Computed values

monoclinic Cu2GeO4 [P2/m] / r2SCAN / net magnetization 0.0 μ_B/atom
tetragonal AlReSi [P4/mmm] / r2SCAN / net magnetization 0.0 μ_B/atom
rhombohedral Co3O8V3 [R-3m] / r2SCAN (remark: the magnetic order is undecided) / net magnetization 0.1 μ_B/atom
rhombohedral CrNaSe2 [R-3m] / r2SCAN+rVV10 (remark: the magnetic order is undecided) / net magnetization 0.8 μ_B/atom [expt.: saturation moment per atom = 0.75 μB (single crystal, in a saturating field, 2 K, SQUID magnetometry)]
Ag3AuS2 [R-3m] / r2SCAN+rVV10 / net magnetization 0.0 μ_B/atom
Na2Ni3RuO8 [P-1] / r2SCAN+U (remark: the magnetic order is undecided) / net magnetization 0.3 μ_B/atom
rhombohedral F2H6OSi [R3] / r2SCAN+D3 / net magnetization 0.0 μ_B/atom
hexagonal CsTe3V [P63/mmc] / PBE / net magnetization 0.0 μ_B/atom
cubic MnSe4Zn3 [P-43m] / r2SCAN / net magnetization 0.0 μ_B/atom
cubic As3Be6P [Ia-3] / r2SCAN / net magnetization 0.0 μ_B/atom
Y2ScPt3 [Pnma] / r2SCAN / net magnetization 0.0 μ_B/atom
tetragonal Al8EuMn4 [I4/mmm] / r2SCAN (remark: the magnetic order is undecided) / net magnetization 0.4 μ_B/atom
monoclinic CuGaO5P [C2/m] / r2SCAN / net magnetization 0.0 μ_B/atom
O3-NaO2Ti [R-3m] / r2SCAN (remark: the magnetic order is undecided) / net magnetization 0.0 μ_B/atom
tetragonal B4Fe4La [P42/n] / r2SCAN / net magnetization 0.0 μ_B/atom
tetragonal Pd2Pt5Rh [I4/mmm] / PBE / net magnetization 0.0 μ_B/atom
orthorhombic magnesium selenate [Cmcm] / HSE06 / net magnetization 0.0 μ_B/atom
rhombohedral barium orthoborate [R-3c] / r2SCAN / net magnetization 0.0 μ_B/atom
NdMg3 [Fm-3m] / PBE (remark: 4f moments left out) / net magnetization 0.0 μ_B/atom
tetragonal AuF4Tl [I4/mcm] / r2SCAN+rVV10 / net magnetization 0.0 μ_B/atom
L12 Pd3Sc / PBE / net magnetization 0.0 μ_B/atom
monoclinic Cl4H2O2 [C2] / r2SCAN+D4 / net magnetization 0.0 μ_B/atom
trigonal BaCl6Ra2 [P-3m1] / r2SCAN+rVV10 / net magnetization 0.0 μ_B/atom
monoclinic CuI6Zr [C2] / r2SCAN+rVV10 / net magnetization 0.0 μ_B/atom